Computed values

* β-GaLiO₂: DFT-PBE E_form -2.02 eV/atom
* MnErAs₃ [Pbcm]: DFT-PBE E_form -0.67 eV/atom
* δ′-Ti₂N [I4₁/amd]: DFT-PBEsol E_form -1.47 eV/atom [measured: Ti2N (P42/mnm): formation enthalpy = -397.4 kJ/mol (handbook value quoted as experimental)]
* AlGa₄InN₆ [Cm]: DFT-PBEsol (remark: doubtful: it includes the strain energy of another functional's geometry) E_form -0.75 eV/atom
* WReS2Se2 [P-6m2]: DFT-PBEsol (remark: doubtful: it includes the strain energy of another functional's geometry) E_form -0.46 eV/atom
* Pb₂GeSe₃ [P3̄m1]: DFT-PBEsol E_form -0.42 eV/atom
* Cu₂AgPt [R3̄m]: DFT-PBE (remark: doubtful: it includes the strain energy of another functional's geometry) E_form 0.00 eV/atom
* 18R-ZnS [R3m], initially R3m, polymorph 1: PW91 (remark: doubtful: it includes the strain energy of another functional's geometry) E_form -0.85 eV/atom [measured: ZnS (phase not stated): formation enthalpy = -206 kJ/mol (298 K)]